According to HSE06 hybrid DFT, Al₅As₄In₂P₃ (R3m, #160) has a theoretical lowest direct band-gap energy E_dir of 1.824 eV.

According to r²SCAN+D3(BJ), C₃H₅AuClN (P2₁/m, #11) (at 1 GPa) has a lowest q = 0 optical phonon frequency ν_opt (minus sign if imaginary) of 34.60 cm⁻¹.

At the PET-OMAD-S (machine-learned potential) level, Hg₃I₃Sb (Pm, #6) shows a mean atomic volume of 39.7 Å³/atom.

According to HSE06 hybrid DFT, Co₆Fe₅In (Immm, #71) (biaxial ε∥ = -1.6%, (001) plane) has a theoretical energy gap of 0.00 eV.

According to MACE-MPA-0 (machine-learned potential), Au5SnAs2 (Immm) (remark: doubtful: it relaxed to a cell whose proportions differ from the given one's by over 8%) has a mean atomic volume of 20.6 Å³/atom.

According to r²SCAN+D3(BJ), MoSe₄Te₄W₃ (Cm, #8) (+1% [100] uniaxial strain) (remark: doubtful) has a directionally averaged hole effective mass (harmonic mean) of 1.202 mₑ.

According to HSE06+BSE, CS2 (Cmce) has an Eb^exc of the direct-exciton ground state of 2.994 eV, a lowest bright exciton energy of 3.367 eV and a threshold energy for strong absorption (10 per micrometer) of 3.334 eV.

At the vdW-DF3-opt2 level, AgCrZr₂ (P4/mmm, #123) (biaxial ε∥ = +1%, (001) plane) shows a density of states within about 0.2 eV of the Fermi energy of 1.063 states/eV per atom and a Fermi velocity averaged over the Fermi surface of 2.930 10⁵ m/s.

At the DFT-LDA level, CoIr₂Nb (Amm2, #38) (remark: doubtful: it includes the strain energy of another functional's geometry) shows a heat of formation of -0.49 eV per atom.

At the SCAN level, Al₅As₄InP₂ (P3m1, #156) (+2% [11̄00] uniaxial strain) shows a directionally averaged hole effective mass (harmonic mean) of 0.296 mₑ, a total energy per atom referenced to zero strain of 3.165 meV/atom and a uniaxial normal stress (compression negative) of 2.297 GPa.

At the r2SCAN meta-GGA level, Ge₃SiWZr (C2, #5) shows a density ρ of 8.865 g cm⁻³, a mean nearest-neighbour distance of 2.591 Å, an a-axis length of 4.962 Å, a b of 8.990 Å, a lattice parameter c of 5.030 Å and a conventional unit-cell parameter β of 119.5 degrees.

According to PET-OMat-S (machine-learned potential), Ga₂Y (I4₁/amd, #141) has a C44 of 49.82 GPa, a Poisson's ratio from the Hill-averaged bulk and shear moduli of 0.232, a polycrystalline longitudinal sound velocity of 4.737 km/s, an isotropic aggregate VS of 2.797 km/s and a ΘD (elastic) of 333.1 K.

At the GGA-PBEsol level, Co₉Ga₂Zn (P4/mmm, #123) shows an index of refraction at 589 nm of 2.428.

According to GGA-PBEsol, RbNa5As2 (Immm) has a mean atomic volume of 31.3 Å³/atom.

At the MACE-MPA-0 (machine-learned potential) level, Co₂FeGa₂Ir₂Zn (Imma, #74) shows a bulk modulus of 189 GPa.

At the GGA-PBEsol level, EuNiSn₃ (I4mm, #107) (biaxial ε∥ = -0.8%, (001) plane) shows a theoretical energy gap of 0.00 eV.

According to CAM-B3LYP, Al₂LuO₆Y (P3̄m1, #164) has a theoretical energy gap of 8.64 eV.

At the HSE06 hybrid DFT level, Co₃Fe₃Pt₂ (Fmmm, #69) (biaxial ε∥ = -1.5%, (010) plane) shows a theoretical energy gap of 0.00 eV.

At the GAM level, IrTi₃ (P4/mmm, #123) shows a heat of formation of -0.41 eV per atom.

According to GGA-PBEsol, Ba₆Ni₅O₁₅ (R32, #155) has a magnetic moment per atom of 0.08 μB/atom.

At the r2SCAN meta-GGA level, Bi₂O₂Se₃Sr₂ (C2/m, #12) shows a mean atomic volume of 24.8 Å³/atom. Measurements on Bi2O2Se3Sr2 (P21/c) find a volume of 24.33 Å³/atom (295 K, diffraction).

At the HSE06 hybrid DFT level, NbSbTe (P4/nmm) (remark: doubtful: it includes the strain energy of another functional's geometry) shows a heat of formation of -0.04 eV per atom.

According to GGA-PBEsol, Co₂GaGe (Fm3̄m, #225) has a density of states within about 0.2 eV of the Fermi energy of 0.416 states/eV per atom, a Fermi velocity averaged over the Fermi surface of 4.548 10⁵ m/s, a spin polarization near the Fermi level of 26.34 %, a Hill-averaged shear modulus GH of 59.51 GPa, an E_Hill of 161.7 GPa and a C11 of 269.9 GPa.

According to GGA-PBEsol, C14 Laves phase Cr₂Ti (biaxial ε∥ = -1.5%, (101̄0) plane) has a theoretical energy gap of 0.00 eV.

At the r2SCAN meta-GGA level, Al2NP (Cm) shows a me* of 0.30 mₑ.

At the rigid-ion Morse (force field) level, alpha-PbO2-type stannic oxide (Pbcn, #60) (-2.4% [001] uniaxial strain) shows a total energy per atom referenced to zero strain of 6.227 meV/atom and a uniaxial normal stress (compression negative) of -6.963 GPa.

At the GGA-PBEsol level, PPbZr₂ (P6₃/mmc, #194) (-1.5% biaxial strain parallel to (101̄0), zero out-of-plane strain) shows a total energy per atom referenced to zero strain of 7.023 meV/atom and a ⟨σ∥⟩ (tension positive) of -3.733 GPa.

At the PET-OMat-S (machine-learned potential) level, zirconium dodecaboride (Fm3̄m, #225) shows a lowest q = 0 optical phonon frequency ν_opt (minus sign if imaginary) of 189.1 cm⁻¹.

According to DFT-LDA, MnOsTa₂ (P4/mmm, #123) has a density of states within about 0.2 eV of the Fermi energy of 0.849 states/eV per atom, a Fermi velocity averaged over the Fermi surface of 3.008 10⁵ m/s, a spin polarization near the Fermi level of 24.76 % and a maximum local spin moment of 0.196 μB.

At the GGA-PBEsol level, MoPtSi (Cmmm) shows a mean atomic volume of 14.4 Å³/atom.

At the HSE06 hybrid DFT level, Gd4BiSbC4 (P4/mmm) shows a heat of formation of 0.38 eV per atom.

According to DFT-LDA, HfPd3Si4 (Pm) has a theoretical energy gap of 0.00 eV.